Calculated properties

Sc3Rh2In3 (space group P-62m)
functional: DFT-HSE06
DOS near E_F (about ±0.2 eV): 0.483 states/eV per atom

hexagonal Y₄InAl (space group P6̄m2)
functional: DFT-r2SCAN
DOS near E_F (about ±0.2 eV): 1.233 states/eV per atom

orthorhombic NbTa₂Ge₂Si₄ (space group C222)
functional: MACE-MPA-0 (machine-learned potential)
shear modulus (VRH average): 136.8 GPa
Young's modulus (Voigt–Reuss–Hill average): 339.8 GPa
ν_H: 0.242
polycrystalline longitudinal sound velocity: 6.781 km/s
polycrystalline transverse sound velocity: 3.956 km/s
elastic-constant Debye temperature T_D: 529.2 K

orthorhombic Rb₂PdCl₃Br (space group Amm2)
functional: DFT-HSE06
formation enthalpy: -1.5 eV atom⁻¹

rhombohedral EuOF
functional: LDA (VWN)
DOS near E_F (about ±0.2 eV): 1.703 states/eV per atom
electron spin polarization in an energy window around E_F: 100 %
largest local spin magnetic moment μ_spin: 6.091 Bohr magnetons

cubic CaLaCuGa (space group F4̄3m)
functional: rSCAN
DOS near E_F (about ±0.2 eV): 0.641 states/eV per atom
mean Fermi speed: 4.555 10⁵ m/s

kesterite Ag₂ZnGeS₄ (space group I4̄)
functional: DFT-HSE06
volume: 22 A^3/atom

tetragonal HfMoNi₂Ge₄ (space group P4mm)
functional: DFT-PBEsol
volume: 15 A^3/atom

Y2Mn3NiGe4 (space group C222)
functional: DFT-PBEsol
volume: 16 A^3/atom

orthorhombic SnHfSi₂O₈ (space group Cmmm)
functional: DFT-PBEsol
polycrystalline transverse sound velocity: 4.464 km/s
elastic-constant Debye temperature T_D: 686.2 K

rhombohedral ZnVN₂ (space group R3̄m)
functional: DFT-HSE06
formation enthalpy: -0.4 eV atom⁻¹

tetragonal HfTi₃ (space group P4/mmm)
functional: OFR2
DOS near E_F (about ±0.2 eV): 1.602 states/eV per atom
mean Fermi speed: 3.329 10⁵ m/s

rhombohedral MgInAlO₄ (space group R3m)
functional: vdW-DF-cx
formation enthalpy: -2.5 eV atom⁻¹

α-Ta₂C (space group P3̄m1), biaxially strained by +1.6% in the (112̄0) plane
functional: DFT-HSE06
volume: 14 A^3/atom
observed: unstrained Ta2C (P-3m1): volume 13.77 Å³/atom (293 K, diffraction)

tetragonal Ta₂VSi₂ (space group P4/mbm)
functional: r2SCAN+SOC
formation enthalpy: -0.6 eV atom⁻¹

SrLa2AlN (space group P4/mmm)
functional: DFT-PBEsol
remark: without LO-TO splitting
top zone-centre optical mode: 289 cm-1

tetragonal TiPd₄ (space group I4/m)
functional: EAM (force field)
elastic stiffness constant C44: 55.50 GPa
ν_H: 0.391
polycrystalline longitudinal sound velocity: 4.426 km/s
polycrystalline transverse sound velocity: 1.875 km/s
elastic-constant Debye temperature T_D: 253.0 K

rhombohedral LiAgNb₂O₆ (space group R3)
functional: DFT-HSE06
volume: 12 A^3/atom

Na2SnF6 (space group P-31m)
functional: SG4
formation enthalpy: -2.6 eV atom⁻¹

monoclinic Au₂TeS₃ (space group Cc)
functional: DFT-r2SCAN
lowest zone-centre optic mode frequency (negative when imaginary): 30.50 cm-1
mean high-frequency relative permittivity: 7.762
polarization-averaged long-wavelength refractive index: 2.786

cubic RhMn (space group Pm3̄m)
functional: AM05
remark: without LO-TO splitting
top zone-centre optical mode: 234 cm-1

TaRu2Al (space group I-4m2)
functional: MACE-MPA-0 (machine-learned potential)
formation enthalpy: -0.4 eV atom⁻¹

tetragonal Mn₃FeAl₄ (space group P4/mmm)
functional: HSE03
remark: doubtful: it relaxed to a cell whose proportions differ from the given one's by over 8%
B_0: 93 GPa

rhombohedral Mg₃Ga₂O₆ (space group R3m), biaxially strained by -0.8% in the (0001) plane
functional: GW (G0W0 from HSE06)
computed min. direct gap: 5.319 eV